Simulation summary

When Ti2Sn3O10 (space group P21, monoclinic) is calculated with DFT (r2SCAN), the V/N is 11.4 Å^3/atom.
We ran DFT (r2SCAN) on Sc6VO12 (space group R-3, rhombohedral) and found that its V/N is 11.0 Å^3/atom.
We ran hybrid DFT (HSE06) on gadolinium orthogallate (space group Pnma, orthorhombic) and found that its V/N is 11.2 Å^3/atom.
When Y5ScN6 (space group C2/m) is calculated with hybrid DFT (HSE06), the V/N is 14.0 Å^3/atom.
When MgGa3 (space group Pm-3m, cubic) is calculated with DFT (r2SCAN), the V/N is 17.8 Å^3/atom.
We ran DFT (r2SCAN) on Li2UCl6 (space group P-31m, trigonal) and found that its V/N is 23.6 Å^3/atom.
When LuMoO4 (space group C2/c) is calculated with DFT (r2SCAN), the V/N is 11.7 Å^3/atom.
When Fe3Ir (space group Fm-3m) is calculated with DFT (r2SCAN), the V/N is 12.7 Å^3/atom.
When ordered In0.5Al0.5As (space group R3m, rhombohedral) is calculated with DFT (r2SCAN), the V/N is 25.6 Å^3/atom.
We ran r2SCAN+U+rVV10 on RbCuO (space group I4/mmm, tetragonal) and found that its V/N is 21.2 Å^3/atom. Measurements on it find a volume of 22.04 Å³/atom (diffraction).
We ran DFT (r2SCAN) on Pd3Te2 (space group R32, rhombohedral) and found that its V/N is 21.5 Å^3/atom.
We ran DFT (r2SCAN) on ThCr2Si2-type SrRh2As2 and found that its V/N is 19.9 Å^3/atom.